1. orthorhombic PtPdSi2 (#31), +0.8% biaxial strain in the (100) plane: MACE-MPA-0 (machine-learned potential) energy relative to the unstrained cell 1.187 meV/atom, mean in-plane stress, positive in tension 1.588 GPa
2. trigonal CoAl2 (#164): rVV10 density of states within about 0.2 eV of the Fermi level 0.603 states/eV per atom, mean Fermi velocity 4.661 10⁵ m/s, spin polarisation near the Fermi level -6.69 %, largest spin moment on one atom 0.593 μB
3. rhombohedral MnSe (#166), at 6 GPa: GGA-PBE highest zone-centre vibration of the computed cell 186.0 cm⁻¹, largest spin moment on one atom 4.039 μB
4. ZrTiO2S2 (Cmmm): MACE-MPA-0 (machine-learned potential) lowest optical phonon at the zone centre (negative if imaginary) -265.5 cm⁻¹
5. α-Sn, at 3 GPa: DFT-LDA volume 32.1 Å³ per atom; vs measured: Sn (Fd-3m) at ambient pressure: volume 34.19 Å³/atom (diffraction)
6. TiSi (Cmmm), +1.5% uniaxial strain along [001], other dimensions held: PET-OMat-S (machine-learned potential) lowest optical phonon at the zone centre (negative if imaginary) 132.1 cm⁻¹
7. orthorhombic TiTa2Al9 (#69), +1.5% biaxial strain in the (001) plane: r2SCAN meta-GGA volume 16.1 Å³ per atom
8. monoclinic Ge2SiN4 (#9), at 4 GPa: GGA-PBEsol (remark: doubtful) hole mass (harmonic mean over directions) 1.274 m_e
9. ZrWTaC3 (P3m1): GGA-PBE (remark: doubtful: it includes the strain energy of another functional's geometry) formation energy -0.50 eV per atom
10. CsPbBr2I (P4/mmm), P4/mmm order: PET-OMat-S (machine-learned potential) volume 46.3 Å³ per atom
11. orthorhombic NdFe2BAs (#63): GGA-PBE volume 14.8 Å³ per atom
12. trigonal ScGaAl2N4 (#156), -1.5% biaxial strain in the (0001) plane: PET-OMat-S (machine-learned potential) volume 11.6 Å³ per atom
13. orthorhombic RuCo2NiSi8 (#65), +1% biaxial strain in the (001) plane: GGA-PBEsol lattice constant a 7.688 Å, lattice constant b 11.11 Å, lattice constant c 3.752 Å, density 5.205 g/cm³, mean distance to the nearest neighbour 2.324 Å, shortest distance from Co to its first shell of neighbours 2.298 Å
14. orthorhombic InGa3As3Sb (#38), +4.5% shear strain between [010] and [100]: GGA-PBEsol lowest optical phonon at the zone centre (negative if imaginary) 43.38 cm⁻¹
15. orthorhombic CoFe (#38): GGA-PBEsol lattice constant a 3.968 Å, lattice constant b 2.791 Å, lattice constant c 11.86 Å, density 8.707 g/cm³, mean distance to the nearest neighbour 2.408 Å, shortest distance from Co to another atom 2.400 Å; vs measured: CoFe (wairauite, Pm-3m): density 8.2 g/cm³
16. monoclinic K2SnBr6, -1% biaxial strain in the (001) plane: r2SCAN meta-GGA electron effective mass 0.64 electron masses
17. CsCl-type MgSc, -2% uniaxial strain along [110]: PET-MAD-S 1.6 (machine-learned potential) lowest optical phonon at the zone centre (negative if imaginary) 270.7 cm⁻¹
18. monoclinic ZrO2 (P21/c), +2.4% shear strain between [010] and [001]: GGA-PBEsol (remark: doubtful: the differences between the cells may be largely numerical noise or rounding) hole mass (harmonic mean over directions) 2.422 m_e
19. rock-salt NaBr (Fm-3m): GGA-PBEsol volume 26.1 Å³ per atom; vs measured: volume 26.65 Å³/atom (305 K, diffraction)
20. hexagonal TiAl (#187): RPBE calculated band gap 0.00 eV; vs measured: TiAl (P4/mmm): band gap 0 eV (metallic, no gap)
21. rhombohedral Mg2ZrGeO6 (#146): revTPSS (remark: doubtful: it includes the strain energy of another functional's geometry) formation energy -2.65 eV per atom
22. monoclinic Bi5Sb3Se12 (#6), +3.6% shear strain between [100] and [010]: r²SCAN+rVV10 electron effective mass 0.35 electron masses
23. trigonal MgCdZnO3 (#156), +1% biaxial strain in the (0001) plane: MACE-MPA-0 (machine-learned potential) energy relative to the unstrained cell 1.181 meV/atom, mean in-plane stress, positive in tension 1.354 GPa
24. monoclinic ordered SnS0.5Se1.5 (#12): PBEsol+D3 (remark: doubtful: it includes the strain energy of another functional's geometry) formation energy -0.44 eV per atom
25. rhombohedral RuCo3GeSi3 (#146): GGA-PBEsol volume 11.5 Å³ per atom
26. orthorhombic GeS (Pnma), +2% uniaxial strain along [010]: rev-vdW-DF2 energy relative to the unstrained cell 1.325 meV/atom, uniaxial stress, positive in tension 1.153 GPa
27. orthorhombic Ti2NbGe6 (#21), -2% biaxial strain in the (010) plane: PET-OMat-S (machine-learned potential) energy relative to the unstrained cell 12.58 meV/atom, mean in-plane stress, positive in tension -6.329 GPa
28. Rb2GeF6 (P-3m1): RPBE electron effective mass 0.70 electron masses
29. tetragonal TmMn2B2C (#139): SevenNet-l3i5 (machine-learned potential) (remark: doubtful: it relaxed to a cell whose proportions differ from the given one's by over 8%) formation energy -0.36 eV per atom
30. tetragonal Pb2HfTiO6 (#99): GGA-PBEsol calculated band gap 2.37 eV
31. monoclinic Ta2VC3 (#15): GGA-PBEsol volume 10.3 Å³ per atom
32. monoclinic CdHg2Zn3O6 (#8): PBE+D3 calculated band gap 0.00 eV